Calculated properties

When YAu3P2 [C2/c] is calculated with r²SCAN+rVV10, the atomic volume is 21 Å^3/atom.

We ran r²SCAN+U on Lu2VO5 [I-4] and found that its atomic volume is 12 Å^3/atom.

When Sn₂Sb₂O₅ [C222₁, #20] is calculated with r²SCAN+rVV10, the atomic volume is 16 Å^3/atom.

When D03-ordered triiron aluminide is calculated with DFT-r2SCAN, the atomic volume is 12 Å^3/atom.

When Li3MgBe2P3 [I4mm] is calculated with DFT-r2SCAN, the atomic volume is 14 Å^3/atom.

We ran DFT-r2SCAN on HfCu2 [Imma] (no spin) and found that its atomic volume is 15 Å^3/atom.

We ran r²SCAN+rVV10 on YReNSeF₂ [P1̄, #2] and found that its atomic volume is 17 Å^3/atom.

We ran r²SCAN+rVV10 on ScTaO₃S [P1̄, #2] and found that its atomic volume is 14 Å^3/atom.

When Co₂NbTe₆ [C2/m, #12] is calculated with r²SCAN+rVV10, the atomic volume is 25 Å^3/atom.

When Cu₂Se₃ [P3̄m1, #164] is calculated with r²SCAN+rVV10, the atomic volume is 20 Å^3/atom.

We ran r²SCAN+rVV10 on ZrNi3P [I4/mmm] and found that its atomic volume is 13 Å^3/atom.

We ran r²SCAN+rVV10 on NbPdS3 [Pmma] and found that its atomic volume is 19 Å^3/atom.

We ran DFT-r2SCAN on Ti₄SiN₂ [Cmcm, #63] and found that its atomic volume is 12 Å^3/atom.

We ran DFT-r2SCAN on Ba₃MoS₆ [P1, #1] and found that its atomic volume is 28 Å^3/atom.

When Mn2WO7 [P3c1] is calculated with r²SCAN+U+rVV10, the atomic volume is 10 Å^3/atom.

We ran DFT-r2SCAN on Al₂W₃N₆ [P6₃22, #182] and found that its atomic volume is 10 Å^3/atom.

When HgInSbTe [Cmmm, #65] is calculated with r²SCAN+rVV10, the atomic volume is 37 Å^3/atom.

When Zr(CN₂)₂ [P4/nbm, #125] is calculated with r²SCAN+rVV10, the atomic volume is 11 Å^3/atom.

We ran r²SCAN+U+rVV10 on CrTiF₈ [P1̄, #2] and found that its atomic volume is 13 Å^3/atom.

When Y₂ZrGeTe₆ [C2, #5] is calculated with r²SCAN+rVV10, the atomic volume is 33 Å^3/atom.

When Cr₂CAs [P6₃/mmc, #194] is calculated with DFT-r2SCAN, the atomic volume is 12 Å^3/atom.

When GaAl₃O₆ [P3̄m1, #164] is calculated with DFT-r2SCAN, the atomic volume is 9 Å^3/atom.

We ran DFT-r2SCAN on Pt2Al3Si [R3m] and found that its atomic volume is 17 Å^3/atom.

We ran SCAN on BaCaSi [Pnma] and found that its atomic volume is 33 Å^3/atom.

We ran DFT-r2SCAN on CaMg₃Nb₅ [C2/m, #12] and found that its atomic volume is 22 Å^3/atom.

We ran DFT-r2SCAN on La₂Pd₁₂Si₇ [P3̄, #147] and found that its atomic volume is 16 Å^3/atom.

When BaCoPtO₄ [Pmmn, #59] is calculated with r²SCAN+U, the atomic volume is 15 Å^3/atom.

We ran DFT-r2SCAN on K₄BeP₂ [Fdd2, #43] and found that its atomic volume is 31 Å^3/atom. Measurements on K4BeP2 (R-3m) find a volume of 32.36 Å³/atom (diffraction).

We ran rev-vdW-DF2 on NO₂ (nitrogen dioxide) [P1, #1] and found that its atomic volume is 13 Å^3/atom. Experiment gives NO2 (P21/c) a volume of 13.54 Å³/atom (228 K, diffraction).

We ran DFT-r2SCAN on Zr₇NbCoPd₈Pb₈ [R3m, #160] and found that its atomic volume is 21 Å^3/atom.

We ran DFT-r2SCAN on Cu₂MoO₅ [I4₁/a, #88] and found that its atomic volume is 12 Å^3/atom.

We ran DFT-r2SCAN on BaY₃InSi₂ [I4mm, #107] and found that its atomic volume is 31 Å^3/atom.